HSEsol gives an atomically thin sheet of Pb4Te3Se a computed Eg of 1.64 eV.
HSE06@PBE predicts that gallium nitride ((0001) plane strained biaxially by +1%) has a computed Eg of 2.80 eV. In experiments on unstrained GaN (wurtzite, P63mc), the band gap is 3.42 eV.
HSE06@PBE gives Al4P3As in Pm ((100) plane strained biaxially by +1.5%) a computed Eg of 2.07 eV.
PBEsol predicts that WMo3C4 in Imm2 (strained +4.5% in shear between [001] and [010]) has a computed Eg of 0.00 eV.
LDA predicts that dolomite-type MgCdC2O6 has a computed Eg of 3.77 eV.
HSE06 gives LaCrTeO6 in P-31c a computed Eg of 4.16 eV.
HSE06@PBE gives KMgBiH6 in P3m1 a computed Eg of 3.39 eV.
r2SCAN predicts that Pb2Sn8Se5Te5 in Cm (-0.8% biaxial strain in the (001) plane) (remark: doubtful: the gap is so narrow that the bands may be crossed or inverted) has a computed Eg of 0.14 eV.
rSCAN gives Cd3ZnHgSeTe4 in C222 a computed Eg of 0.71 eV.
PBEsol gives Ti4CrAlN2 in P-6m2 a computed Eg of 0.00 eV.
GW (G0W0@PBE) predicts that Sc2GaN3 in I4/mmm has a computed Eg of 1.49 eV.
PBE predicts that Cd6S5Se in P3m1 has a computed Eg of 0.83 eV.
HSE06@PBE predicts that β-tellurium trioxide ((0001) plane strained biaxially by -4.5%) has a computed Eg of 2.69 eV. Experimentally, unstrained TeO3 (R-3c) has an optical gap of 3.1 eV (at an unstated temperature, by diffuse reflectance).
PBEsol predicts that NaZrAl4 in Pm has a computed Eg of 0.00 eV.
PBE predicts that Pb5Sn5S6Te4 in Cm ((100) plane strained biaxially by +2.4%) (remark: doubtful: the gap is so narrow that the bands may be crossed or inverted) has a computed Eg of 0.11 eV.
PBEsol gives Fe2CoPt2Ir3 in Pmm2 ((010) plane strained biaxially by -2%) a computed Eg of 0.00 eV.
HSE06 predicts that WMoO6 in P21 has a computed Eg of 2.32 eV.
HSE06@PBE gives defect chalcopyrite mercury thiogallate ((001) plane strained biaxially by +1.5%) a computed Eg of 2.64 eV. Experiment gives unstrained HgGa2S4 (thiogallate, I-4) a band gap of 2.79 eV (300 K, indirect, optical).
PBE0 predicts that CdHgSSe in P3m1 (+1% biaxial strain in the (0001) plane) has a computed Eg of 1.24 eV.
PBEsol predicts that YInN2 in R-3m (same cell size and shape as ScInN2) has a computed Eg of 0.98 eV.
r2SCAN gives ZrGeS3Se in P3m1 a computed Eg of 0.00 eV.
PBEsol predicts that InGaAs2 in P3m1 (-1.5% biaxial strain in the (0001) plane) has a computed Eg of 0.00 eV. When unstrained Ga0.5In0.5As (alloy, F-43m) is measured, the band gap is 0.75 eV.
PBE0 gives ε-FeSi in P213 (+2% biaxial strain in the (111) plane) a computed Eg of 2.26 eV. In the lab, unstrained FeSi (cubic, P213) shows a band gap of 0.06 eV (approximate, below 100 K; gap closes at higher temperature).
RPBE gives an atomically thin sheet of PdTa2S5Se (uniaxially strained by +3% along a shortest lattice vector) a computed Eg of 0.00 eV.